* Na3WN3 [Cc]: PBE volume 15.7 Å³ per atom; vs measured: volume = 15.37 Å³/atom (293 K, diffraction)
* Pb5SnS4Se2 [C2/m], -1.5% uniaxial strain along [010]: PBE volume 27.6 Å³ per atom
* Y2CuS4 [I4/mmm]: PBEsol calculated density 4.514 g/cm3, average nearest-neighbor distance 2.444 Å, a 4.323 Å, c 14.55 Å, average distance from the Y site to its 9 nearest neighbors 2.984 Å
* Co3NiSi8 [Cmmm], -2% uniaxial strain along [010]: MACE-MPA-0 (machine-learned potential) elastic strain energy 1.849 meV/atom, uniaxial stress (tension positive) -2.301 GPa
* ScNbO4 [P-4m2]: LDA harmonic mean of the directional hole effective masses 1.182 mₑ
* Cu3VSe2S2 [Cmm2]: PBE (remark: doubtful) electron effective mass 1.64 mₑ
* Heusler Co2MnGa: r2SCAN K_0 188 GPa
* MgCdZn2O4 [Amm2]: GW (G0W0@PBE) computed bandgap energy 1.61 eV
* CdHgSTe [P3m1], -1.2% uniaxial strain parallel to [0001]: AM05 volume 29.3 Å³ per atom
* Cs2Co2Ga2O7 [C2/m]: PBE+U volume 23.4 Å³ per atom
* Fe3Co3Pb2C2 [P-4m2]: LDA DOS within ~0.2 eV of E_F 0.908 states/eV per atom, spin polarization around the Fermi energy -7.85 %, maximum local spin moment 0.488 Bohr magnetons
* Mg3Al2O6 [R3m]: PBEsol computed bandgap energy 3.58 eV